{"compound": "ScMnRhPt", "space_group": "F-43m", "method": "MACE-MPA-0 (machine-learned potential)", "min. optical phonon freq. at Γ (imag. as negative) [cm-1]": 124.2}
{"compound": "NaAg3Cl2I2", "space_group": "C2", "method": "PBEsol", "remark": "without LO-TO splitting", "top zone-centre optical mode [cm-1]": 223}
{"compound": "ScIn₃GaN₅", "space_group": "R3m", "method": "LDA", "computed minimum direct band gap [eV]": 0.378}
{"compound": "In", "space_group": "I4/mmm", "system": "-2% uniaxial strain along [001]", "method": "PBEsol", "remark": "doubtful: the k-mesh, or the interpolation on it, may be too coarse", "E(ε) − E(0) [meV per atom]": 1.855, "tension-positive uniaxial stress [GPa]": -0.481}
{"compound": "HfRe", "space_group": "Pm-3m", "system": "constrained to the TiRe lattice", "method": "r2SCAN", "near-Fermi-level density of states (DOS, window half-width ≈ 0.2 eV) [states/eV per atom]": 0.515, "average band velocity magnitude at EF [10⁵ m/s]": 9.338, "direction-averaged ωp [eV]": 9.095, "product of resistivity and electron mean free path, averaged over directions [10⁻¹⁶ Ω m²]": 5.892}
{"compound": "LaIrH6", "space_group": "R-3m", "system": "+2.4% biaxial strain in the (11-20) plane, other dimensions held", "method": "r2SCAN", "min. optical phonon freq. at Γ (imag. as negative) [cm-1]": 54.81, "average high-frequency dielectric constant": 5.979, "long-wavelength refractive index n∞ averaged over polarisation directions": 2.445}
{"compound": "CaZnSn", "space_group": "P4/nmm", "method": "PET-OMAD-S (machine-learned potential)", "volume [Å^3/atom]": 23.7, "experimental value": "CaZnSn (P63mc): volume 23.86 Å³/atom (diffraction)"}
{"compound": "CaCuAl", "space_group": "P-62m", "method": "HSE06", "computed electronic band gap [eV]": 0.00}